| crystal | symmetry | system | method | remark | result | experiment |
|---|---|---|---|---|---|---|
| γ-MoC | P-6m2 | (10-10) surface | the study of adsorption in BEEF-vdW (on RPBE's structures) | - | standard deviation of the oxygen adsorption energy over the BEEF-vdW ensemble 0.18 eV; standard deviation of the nitrogen adsorption energy over the BEEF-vdW ensemble 0.24 eV; BEEF-vdW ensemble uncertainty in the adsorption energy difference between N and O 0.34 eV | - |
| Cu2MgO4 | I41/amd | - | HSE06 | - | calculated minimum vertical gap between the valence and conduction bands 2.73 eV | - |
| ZrTi2N | Cmmm | (100) slab | r2SCAN | on (100), O next to Zr, H to Ti and Zr | r2SCAN E_act for H2O_ads dissociation 0.18 eV; E_TS for H2O dissociation in r2SCAN -0.722 eV | - |
| Mg3Si4O10(O2) | Cc | - | DD-RSH-CAM | - | offset of the lowest direct gap above the band gap calculated with DD-RSH-CAM 0.00 eV | - |
| Ca2ZrTiGe2O10 | P-1 | - | HSE06 | - | calculated minimum vertical gap between the valence and conduction bands 5.08 eV; calculated energy gap including spin-orbit interaction 4.93 eV | - |
| α-Zn2V2O7 | C2/c | - | r2SCAN | - | atomic volume 13.2 Å³/atom | Zn2V2O7 (C2/m): volume 12.71 Å³/atom (diffraction) |
| full-Heusler Co2MnSi | - | - | r2SCAN | - | highest magnetic moment on any atom 3.08 Bohr magnetons; magnetisation μ_0M 1.34 T; absolute value of the spin polarization at E_F 100 %; energy advantage of parallel spin alignment over the best alternative arrangement 182 meV per magnetic atom | ordered moment 3.6 μB (L21, for Mn), saturation magnetisation 1.256 T (L21) |
| L12 PdCu3 | - | (111) slab | r2SCAN | - | electron work function 4.78 eV | - |
| Pd5InAs | P4/mmm | (001) surface | r2SCAN | on (001), nearest to Pd | r2SCAN E_act for H2S_ads dissociation 0.14 eV; E_TS for H2S dissociation in r2SCAN -0.37 eV; H2S dissociated-state energy with the fragments next to each other (r2SCAN meta-GGA) -0.77 eV | - |
| L21 Ni2VAl | - | (211) slab, NSP calculation | r2SCAN | - | electron work function 4.32 eV | - |
| pyrochlore Er2Sn2O7 | - | - | r2SCAN | - | energy of the self-trapped hole level above the valence band maximum 1.33 eV; energy gain upon hole self-trapping 0.368 eV | - |
| Tb3Au3Ga8 | Immm | - | r2SCAN | 4f moments left out | net magnetic moment μ 0.00 μB per atom | - |
| K2AgVS4 | Fddd | - | r2SCAN | - | atomic volume 26.3 Å³/atom | volume 26.18 Å³/atom (diffraction) |
| MnGa2F6 | C2/c | - | r2SCAN+U | with most of the surface rearranged | elongation ratio of the Wulff shape 1.2; flatness of the equilibrium crystal shape 1.17; percentage area of the main crystallographic form in the equilibrium habit 22 %; Wulff-averaged surface energy 0.49 J/m2; formation energy ΔE_f for a 5 nm crystallite -2.625 eV/atom; sphericity of the Wulff shape 0.93 | - |
| Zn2AlO2N | Cmc21 | (100) slab | r2SCAN+rVV10 | - | ionization potential 5.82 eV | - |
| Ca8Ti15SiO40 | Cm | - | r2SCAN | - | ε_elec from r2SCAN 3.91 | - |
| cubic perovskite SrCoO3 | Pm-3m | - | r2SCAN | - | highest magnetic moment on any atom 2.28 Bohr magnetons; magnetisation μ_0M 0.64 T; absolute value of the spin polarization at E_F 62 %; energy advantage of parallel spin alignment over the best alternative arrangement 35 meV per magnetic atom | ordered moment 2.5 μB (cubic perovskite, single crystal, for Co, high-pressure synthesis), saturation moment per atom 0.5 μB (cubic perovskite) |
| SrHfZr2N4 | R3m | - | r2SCAN | - | volumetric mass density 8.00 g/cm3; energy above the lowest-energy combination of other phases 19 meV/atom; crystal binding energy relative to isolated atoms 6.60 eV/atom; D(E_F) 0.21 per eV per atom | - |
| GaAl3Sb4 | P-43m | Zn on Ga's site | a hydrogen-like model (on r2SCAN+rVV10's band mass) | a hydrogen-like estimate | energy of the defect's acceptor level (E_VBM = 0) 0.04 eV; deepest defect level measured from the nearest band edge 0.04 eV | - |
| ternary skutterudite Ge3Ir2S3 | - | neutral vacancy on the S sublattice, S-rich regime | r2SCAN | - | E_f 3.68 eV | - |
| Y2Te2S | Fddd | (001) surface | r2SCAN+rVV10 | - | surface energy γ 0.52 J/m2 | - |
| SrCaMgTeO6 | Pc | - | HSE06 | - | calculated minimum vertical gap between the valence and conduction bands 4.91 eV | - |
| Mg2Al7 | P-31m | (2-1-12) slab | r2SCAN | - | electron work function 3.91 eV | - |
| Bi2Sn3Se6 | R-3m | - | HSE06 | - | calculated minimum vertical gap between the valence and conduction bands 0.55 eV; calculated energy gap including spin-orbit interaction 0.19 eV; volumetric mass density 6.55 g/cm3; energy above the lowest-energy combination of other phases 23 meV/atom | Bi2Sn3Se6 (orthorhombic): density 6.883 g/cm³ (calculated from X-ray cell) |